Computed values

| Crystal | Space group | System | Theory | Remark | Volume [Å³ per atom] | measured |
|---|---|---|---|---|---|---|
| BaAuNaSe2 | P2/c | - | r²SCAN | - | 30 | - |
| Co3Mn | Pm-3m | - | HSE06 | - | 12 | - |
| Rb3CsH4Se4 | P1 | ε_[100] = -1%, uniaxial | r²SCAN | - | 31 | - |
| CrTaNb | Imma | - | GGA-PBEsol | - | 16 | - |
| GaCsNH | P3m1 | - | PET-OMat-S (machine-learned potential) | - | 17 | - |
| digallium pentatelluride (Ga2Te5) | I4/m | ε_[001] = -1.2%, uniaxial | r²SCAN | - | 33 | - |
| hcp elemental ruthenium | - | ε_[11-20] = -1.5%, uniaxial | PET-OMAD-S (machine-learned potential) | - | 13 | unstrained Ru (P63/mmc): volume = 13.55 Å³/atom (diffraction) |
| NiSrGe3 | Fmm2 | - | HSE12s | - | 19 | - |
| Rb2SrSnTe4 | I-42m | - | r²SCAN | - | 40 | - |
| FePdNi | I4mm | - | MACE-MPA-0 (machine-learned potential) | - | 13 | - |
| Al2HgInZn2 | P4mm | - | PET-OMAD-S (machine-learned potential) | - | 19 | - |
| BaSi2 | P4332 | +2% biaxial strain in the (111) plane | MACE-MPA-0 (machine-learned potential) | - | 26 | unstrained BaSi2 (P-3m1): volume = 25.20 Å³/atom (diffraction) |
| IrMo | P4/mmm | - | PET-OMAD-S (machine-learned potential) | - | 15 | IrMo (Pmma): volume = 14.64 Å³/atom (diffraction) |
| AlAgSe2O8 | C2/m | - | GGA-PBEsol | - | 13 | - |
| AlLiCs2Cl6 | Fm-3m | (111) plane strained biaxially by +2.25% | PET-OMAD-S+D3(BJ) (machine-learned potential) | - | 24 | - |
| calcium metagermanate perovskite | Pnma | ε_[001] = +1%, uniaxial | r²SCAN | - | 10 | unstrained CaGeO3 (Pnma): volume = 10.32 Å³/atom (diffraction) |
| Mn2CdSi | P4/mmm | - | HSE06 | doubtful | 17 | - |
| Li3Ni | P4/mmm | - | WC | - | 14 | - |
| GaIn4PAs4 | Imm2 | ε_[010] = -1.6%, uniaxial | r2SCAN+SOC | - | 26 | - |
| W3VCN3 | Pmm2 | - | r²SCAN | - | 10 | - |
| Cu2GaAlO4 | P-3m1 | - | PET-OMAD-S (machine-learned potential) | - | 10 | - |
| Ca2WSe5 | C2 | - | PET-OMAD-S (machine-learned potential) | - | 29 | - |
| Al2Cu2Pt | Cm | - | mBEEF | - | 13 | - |
| In2Al2PSb3 | Pmm2 | - | MS1 | - | 30 | - |